{"compound": "garnet-type Co₃Al₂Si₃O₁₂", "method": "HSE06+D3", "remark": "D3 may have made this false", "formation energy [eV per atom]": -2.60}
{"compound": "Ba₆SbB₃S₁₂", "space_group": "P2₁/c", "method": "r²SCAN+rVV10", "formation energy [eV per atom]": -1.66}
{"compound": "Ca2CuO3", "space_group": "Immm", "method": "revPBE", "bulk modulus [GPa]": 102}
{"compound": "trirutile-type magnesium tantalate", "method": "r²SCAN+D3", "theoretical band gap [eV]": 3.42, "expt.": "optical gap 4.28 eV (at an unstated temperature, from the absorption edge in transmission, on a single crystal)"}
{"compound": "Rb₂Cu₂TiS₄", "space_group": "P4₂/mcm", "method": "HSE06+D3", "lattice constant a [Å]": 5.516, "lattice constant c [Å]": 12.884, "expt.": "a = 5.605, c = 13.154 Å (153 K, X-ray diffraction)"}
{"compound": "iridium(III) sulfide", "space_group": "Pbcn", "method": "MS2", "theoretical least direct gap [eV]": 1.27}
{"compound": "manganese phosphorus trisulfide", "space_group": "C2/m", "method": "B3LYP", "remark": "it relaxed far from the starting structure", "theoretical band gap [eV]": 3.55, "expt.": "band gap 2.94 eV (layered MPS3 structure, 5 K, optical)"}
{"compound": "cubic perovskite cesium calcium chloride", "space_group": "Pm3̄m", "method": "r²SCAN+rVV10", "lattice constant a [Å]": 5.367, "expt.": "a = 5.399 Å (cubic perovskite, 260 K, neutron powder diffraction)"}
{"compound": "CuCrO2", "space_group": "R-3m", "method": "DFT (PBE)", "lattice constant a [Å]": 2.970, "lattice constant c [Å]": 17.324, "expt.": "a = 2.974 Å (3-layer polytype, powder X-ray diffraction)"}
{"compound": "titanium oxybromide", "space_group": "Pmmn", "method": "optB88-vdW", "spin moment of Ti [μB]": 0.00}
{"compound": "NiAs-type PtSn", "method": "BLYP", "formation energy [eV per atom]": -0.50, "expt.": "formation enthalpy -117 kJ/mol (NiAs type, 298 K)"}
{"compound": "CsTa₃O₆(SeO₃)₂", "space_group": "P3̄m1", "method": "r²SCAN+rVV10", "lattice constant a [Å]": 5.542, "lattice constant c [Å]": 10.378, "expt.": "a = 5.515, c = 10.571 Å (293 K, diffraction)"}
{"compound": "CsSbSe₂", "space_group": "P2₁/c", "system": "lattice parameters and atomic positions from r2SCAN+rVV10", "method": "TASK", "theoretical least direct gap [eV]": 2.36}
{"compound": "β-brass (CuZn)", "method": "BLYP", "formation energy [eV per atom]": -0.04, "expt.": "formation enthalpy -23.45 kJ/mol (β′, 298 K)"}
{"compound": "LaSbS₂Br₂", "space_group": "P2₁/c", "method": "r2SCAN meta-GGA", "volume [Å³ per atom]": 29.6, "expt.": "volume 28.48 Å³/atom (diffraction)"}
{"compound": "RbAuCl4", "space_group": "C2/c", "method": "r2SCAN meta-GGA", "formation energy [eV per atom]": -1.12, "expt.": "formation enthalpy -614 kJ/mol (isoperibol solution calorimetry)"}